Compound & Space group & System & Method & Result & measured \\
\hline
trigonal ordered Cd0.125Zn0.875S0.625Se0.375 & P3m1 & - & AM05 & effective mass of electrons 0.14 m_0 & - \\
HfZrGe2O8 & I-4m2 & +1.6% biaxial strain in the (100) plane & DFT-PBEsol & softest optical mode frequency at q = 0 (negative if unstable) 120.5 1/cm; Tr(κL)/3 at 300 K 9.006 W/m-K; 300 K lattice thermal conductivity (LTC) transverse to the c axis 8.590 W/m-K; lattice thermal conductivity parallel to c (300 K) 9.838 W/m-K; average κL at 300 K (isotopically pure) 9.076 W/m-K & - \\
rhombohedral ordered Sr0.5Ca0.5Cl & R-3m & - & hybrid DFT (HSE06) & bulk modulus B 24 GPa & - \\
Pb3As4 & P-43m & - & TPSS & volume 30 Å3/atom & - \\
Rb2NaBaF6 & Fm-3m & - & DFT-PBEsol & softest optical mode frequency at q = 0 (negative if unstable) -90.96 1/cm & - \\
rhombohedral Bi2MgTe4 & R-3m & - & HSE06+D3 & softest optical mode frequency at q = 0 (negative if unstable) 28.38 1/cm & - \\
B2 ruthenium monoaluminide & - & -0.75% biaxial strain in the (110) plane & DFT-PBEsol & volume 13 Å3/atom & unstrained RuAl (Pm-3m): volume 13.39 Å³/atom (diffraction) \\
orthorhombic AlAsGa3N2Sb & Pmm2 & - & DFT (r2SCAN) & electronic DOS in a window of about ±0.4 eV centered on the Fermi energy 0.161 states/eV per atom; highest phonon frequency at q = 0 for the cell used in the calculation 498.7 1/cm & - \\
tetragonal Au2ScSn & P4/mmm & - & DFT (LDA) & electronic DOS in a window of about ±0.2 eV centered on the Fermi energy 0.524 states/eV per atom; average Fermi velocity 6.525 10⁵ m/s & - \\
orthorhombic OPt2S & Fmmm & - & AM05 & electronic DOS in a window of about ±0.4 eV centered on the Fermi energy 0.240 states/eV per atom & - \\
Sr2ZnPAs & P21/m & - & DFT-PBEsol & hole conductivity effective mass (directional harmonic mean) 0.151 m_0; G_VRH 17.78 GPa; isotropic Young's modulus in the Voigt–Reuss–Hill (VRH) scheme 46.45 GPa; νH 0.306; longitudinal wave velocity of the polycrystalline aggregate 3.857 km s⁻¹; vt (polycrystal) 2.037 km s⁻¹ & - \\
tetragonal Ti2W & I4/mmm & +3% biaxial strain in the (001) plane, other dimensions held & r²SCAN+SOC & electronic DOS in a window of about ±0.2 eV centered on the Fermi energy 1.654 states/eV per atom; average Fermi velocity 2.403 10⁵ m/s; total energy per atom referenced to zero strain 30.74 meV/atom; average in-plane stress (tensile positive) 9.212 GPa & - \\